Calculated properties

Q: What does DFT (PBEsol) give for a Lu(La) center in orthorhombic YLaO3 (1 in every 8 substituted)?
A: The calculated widest gap near the Fermi level is 4.418 eV and the calculated gap between filled and empty levels is 4.418 eV.

Q: What does DFT (r2SCAN) give for the (11-20) surface of CuAlF6 (space group R-3) (9.7 Å film)?
A: The largest spin moment on one atom is 1.201 μB.

Task: estimate the r²SCAN-L result for a Se(B) center (9-fold site) in Nb3B4 (space group C2/m) (1 in every 20 substituted) (remark: doubtful: it includes the strain energy of another functional's geometry).
Answer: substitution energy 4.97 eV

In experiments on GdScO3 (Pnma), the volume is 12.47 Å³/atom (diffraction).
Task: estimate the SevenNet-l3i5+D3(BJ) (machine-learned potential) result for GdScO3 (space group Pnma).
Answer: volume 12.5 Å³ per atom

Task: estimate the BEEF-vdW result for Y8Cu3Au3Zn2 (space group I4/mmm) (remark: doubtful: it includes the strain energy of another functional's geometry).
Answer: energy of mixing from Y4Au3Zn and Y4Cu3Zn in the P4/mmm structure 2.326 meV/atom

Q: What does BEEF-vdW give for AsP (space group R-3m)?
A: The volume is 21.9 Å³ per atom.

Q: What does SevenNet-l3i5 (machine-learned potential) give for LaSc2Al2 (space group P4/mbm)?
A: The volume is 23.4 Å³ per atom.

Q: What does DFT (PBEsol) give for the (110) surface of Co3Zn (space group P4/mmm) (3.6 Å film) (remark: doubtful)?
A: The spin polarisation near the Fermi level is -69.42 %.

Task: estimate the DFT (PBEsol) result for a Co(Al) center in AlCuSTe (space group I2_12_12_1) (1 in every 8 substituted).
Answer: substitution energy 1.77 eV

Task: estimate the optB88-vdW result for a neutral Se vacancy (site 3 of 7) in TiPt3SSe7 (space group Cm) (24-atom cell, from the pure elements) (remark: doubtful: it includes the strain energy of another functional's geometry).
Answer: defect formation energy 1.64 eV

Task: estimate the DFT (PBEsol) result for a Ti(Si)⁰ center in Ti4SiN2 (space group Cmcm) (supercell size: 42 atoms).
Answer: density of states within about 0.4 eV of the Fermi level 0.554 states/eV per atom

Task: estimate the hybrid DFT (HSE06) result for the (311) surface of Pt3Al (space group Pm-3m) (4.7 Å film).
Answer: calculated band gap 0.00 eV